InGa3Se3S, zinc substituting for gallium (next to 1 In, 1 S and 2 Se) in a sheet, 1/12 substitution
functional: r²SCAN+rVV10
remark: doubtful: it includes the strain energy of another functional's geometry
substitution energy: 0.8 eV

tetragonal MnFeAu8Zn6 (#139)
functional: PBEsol+DMFT
largest lasting moment of a d shell in the paramagnet: 3.870 μB
largest instantaneous moment of a d shell: 3.958 μB

rhombohedral CsRhSe2 (#166)
functional: HSE
remark: doubtful
mean electron effective mass: 0.31 m_e

monoclinic Ni6In2SnSb (#3)
functional: r²SCAN+rVV10+SOC
density of states within about 0.4 eV of the Fermi level: 0.591 states/eV per atom

cubic GdCu2In (#225), (110) slab, 4.6 Å slab
functional: HSE
density of states within about 0.2 eV of the Fermi level: 0.446 states/eV per atom
spin polarisation near the Fermi level: 30.50 %
largest spin moment on one atom: 7.185 μB

trigonal SrCaGe (#157), sodium substituting for strontium, 1/9 substitution
functional: HSE
remark: doubtful: it includes the strain energy of another functional's geometry
substitution energy: 1.2 eV

M-type gadolinium tantalate, lanthanum substituting for gadolinium, 1/4 substitution
functional: r²SCAN
substitution energy: 0.1 eV

tetragonal HfTaNbC3 (#99), titanium substituting for tantalum (site 2 of 2), 1/8 substitution
functional: r²SCAN
lattice constant a: 3.199 Å
lattice constant c: 13.54 Å
mean distance from the doped site to its 6 nearest neighbours: 2.240 Å
change in volume per atom: -0.262 %

monoclinic Y4Ni2Si3Ge (#8)
functional: GGA-PBEsol
volume: 19 Å³/atom

Zr4GeC2As (P-6m2), (11-20) surface, 5.0 Å film
functional: r²SCAN+D3(BJ)
density of states within about 0.2 eV of the Fermi level: 0.399 states/eV per atom

CdSnO3 (P21/m)
functional: HSE
calculated widest gap near the Fermi level: 2.435 eV
calculated gap between filled and empty levels: 2.435 eV
experimental value: CdSnO3 (Pnma): band gap = 3.0 eV (powder)

triclinic Rb2AlGaSe3S (#1)
functional: PET-MAD-S 1.6 (machine-learned potential)
formation energy: -1.3 eV/atom